Simulation summary

compound & space group & theory & remark & theoretical energy gap [eV] & experimental value \\
\hline
H$_{5}$BNCl & Cmc2$_{1}$, no. 36 & DD-r²SCANH & - & 9.39 & - \\
ordered Mg$_{0.25}$Hg$_{0.25}$Cd$_{0.5}$S & I-42m, no. 121 & an optimally tuned hybrid with spin-orbit coupling & - & 2.82 & - \\
Nb$_{3}$Ca$_{2}$O$_{8}$ & C2/m, no. 12 & hybrid DFT (HSE06) & - & 1.10 & - \\
Ca$_{5}$Si$_{2}$N$_{6}$ & C2/m, no. 12 & DD-r²SCANH & - & 4.44 & - \\
cubic strontium titanate & - & r²SCANh & - & 3.11 & band gap 3.3 eV (perovskite) \\
IrRh$_{48}$W$_{23}$ & Pm, no. 6 & DFT (r2SCAN) & - & 0.00 & - \\
ScAgSe$_{2}$ & P-3m1, no. 164 & hybrid DFT (HSE06) & - & 1.57 & - \\
MgCu$_{2}$SiSe$_{4}$ & Pmn2$_{1}$, no. 31 & hybrid DFT (HSE06) & - & 2.15 & - \\
HgBe2S3 & Fdd2 & G0W0 with spin-orbit coupling & - & 3.60 & - \\
stibnite Sb2S3 & Pnma & r²SCAN+rVV10 & - & 1.47 & band gap 1.7 eV (antimonite) \\
NpBaO$_{4}$ & Pbcm, no. 57 & hybrid DFT (HSE06) & - & 3.78 & - \\
wurtzite-derived MoZn$_{3}$N$_{4}$ & - & an optimally tuned hybrid with spin-orbit coupling & - & 3.34 & - \\
double perovskite TaInSr$_{2}$O$_{6}$ & - & DFT (r2SCAN) & - & 4.79 & band gap 3.84 eV (powder, diffuse reflectance) \\
MgBiCsSe$_{3}$ & P2$_{1}$/m, no. 11 & r²SCANh & - & 2.39 & - \\
HoGaO3 & Pnma & DD-r²SCANH & 4f levels left out & 6.89 & - \\
ordered AgAlSe$_{1.5}$S$_{0.5}$ & C2, no. 5 & HSE06+D3 & - & 2.63 & - \\